Calculated properties

When Bi2InO4F (C2/m) is calculated with DFT (LDA), the average volume per atom is 14 Å3/atom.

We ran DFT (LDA) on Bi1 O6 Pb1 Pt1 (P312, trigonal) and found that its density of states within about 0.2 eV of the Fermi energy is 0.340 states/eV per atom.

When CdI2-type VI2 (P-3m1) is calculated with r2SCAN+rVV10, the average volume per atom is 32 Å3/atom.

We ran mBJ on Ge1 Si1 (Pmma, orthorhombic) (+4.5% equibiaxial strain in (010), other strain components zero) and found that its calculated smallest valence-to-conduction band gap at the same k-point is 0.959 eV.

When Ba1 Cl1 Se1 (Immm, orthorhombic) is calculated with DFT-r2SCAN, the softest optical mode frequency at q = 0 (negative if unstable) is 45.99 cm⁻¹, the mean electronic dielectric constant ε∞ is 3.579 and the n∞ (orientational average) is 1.892.

We ran MACE-MPA-0 (machine-learned potential) on Sr2PdSe (R-3m) and found that its formation energy from the elements is -1.2 eV/atom.

We ran DFT-r2SCAN on LaNaOSe (P4/nmm) and found that its softest optical mode frequency at q = 0 (negative if unstable) is 54.09 cm⁻¹, its mean electronic dielectric constant ε∞ is 4.870, its n∞ (orientational average) is 2.207 and its signed birefringence (nε − nω) is -0.105.

When Hf2TiSe4S2 (C2/m) is calculated with rVV10, the maximum zone-centre phonon frequency ω_max of the modelled cell is 302.4 cm⁻¹.

We ran DFT (LDA) on pyrite-type SiO2 (remark: without LO-TO splitting) and found that its ω_max(Γ) is 822 cm⁻¹. In experiments on SiO2 (P42/mnm), the highest zone-centre phonon is 966.2 cm⁻¹ (Raman).

When YNbN2 (P63/mmc) (+3% biaxial strain in the (0001) plane) is calculated with DFT-PBEsol, the average volume per atom is 12 Å3/atom.

When Na3TeF (Pm-3m) (at 4 GPa) is calculated with B1WC, the calculated smallest valence-to-conduction band gap at the same k-point is 4.044 eV.

When In2 O4 Sr1 (Ama2, orthorhombic) is calculated with DFT-PBEsol, the formation energy from the elements is -1.8 eV/atom.